Simulation summary

* orthorhombic RuTiV2O8 (Imm2): r2SCAN+D3(BJ)-ATM V/N 10.1 A^3/atom
* trigonal RuNi2Si6 (P-3m1): PET-OMat-S (machine-learned potential) isotropic shear modulus μ (Hill approximation) 31.65 GPa, E_VRH 88.79 GPa, single-crystal elastic constant C11 188.3 GPa, single-crystal elastic constant C12 130.8 GPa, single-crystal elastic constant C13 125.7 GPa, single-crystal elastic constant C33 233.3 GPa
* rhombohedral In3Al2NSb4 (R3m): PET-MAD-S 1.6 (machine-learned potential) V/N 28.7 A^3/atom
* tetragonal PrAlGe (I4_1md): DFT-LDA formation energy per atom -0.57 eV/atom
* hexagonal boron nitride, -2% equibiaxial strain in (0001): rev-vdW-DF2 strain energy per atom 25.79 meV per atom, average in-plane stress (tensile positive) -23.94 GPa
* trigonal ordered CdS0.5Se0.5 (P3m1), +0.5% equibiaxial strain in (0001): DFT (PBEsol) out-of-plane strain normal to (0001) -0.452 %
* elpasolite Cs2NaLaCl6 (Fm-3m): PET-MAD-S 1.6 (machine-learned potential) formation energy per atom -2.49 eV/atom; vs experimental value: formation enthalpy = -2391 kJ/mol, or -2.478 eV/atom (ideal cryolite (elpasolite), cubic, single crystal, 298 K, solution calorimetry with thermochemical cycle)
* PtZrTiS6, ultrathin sheet, using the HfZrTiS6 cell parameters: DFT (PBE) mean NN distance 2.454 angstrom, thickness between the outermost atoms 2.774 angstrom, mean distance d_avg of the 6 nearest atoms from the Pt site 2.434 angstrom